Be2GeSi7O18 [P1] by HSEsol => mean atomic volume 11.9 Å³/atom
Mg4Sc5In3S16 [No. 3], (010)-oriented surface by r2SCAN+rVV10 (remark: may be polar) => specific surface energy 0.90 J/m2
ZrWMn [No. 74] by r²SCAN => formation energy -0.08 eV atom⁻¹
LaPd3Al2 [No. 191] by r²SCAN => shear modulus 56 GPa, elastic modulus (E) 145 GPa
Cs2PbC14Bi6 [No. 1] by r2SCAN+rVV10 => shear modulus 30 GPa, elastic modulus (E) 75 GPa
KAc2GaSe5 [No. 140] by HSE06 => calculated bandgap 1.70 eV
N-diniobium pentoxide by r²SCAN => mean atomic volume 14.1 Å³/atom [measured: Nb2O5 (C2/c): volume 11.91 Å³/atom (diffraction)]
MnOs2 [No. 63], (310)-oriented surface by r²SCAN => work function 4.75 eV
BaRu2Sb2 [I4/mmm] by r2SCAN+rVV10 => theoretical density 8.04 g/cm³, formation energy with respect to competing phases 58 meV/atom, E_coh per atom 4.76 eV atom⁻¹, electronic density of states at the Fermi level N(EF) 0.32 per eV per atom
TiFeIrGa [No. 216] by r2SCAN+rVV10 => mean atomic volume 13.2 Å³/atom
WSiO5 [No. 15] by r2SCAN+rVV10 => magnetic moment 0.00 μ_B/atom
Ca2NiCuAs2 [No. 187] by HSE06 => calculated bandgap 0.00 eV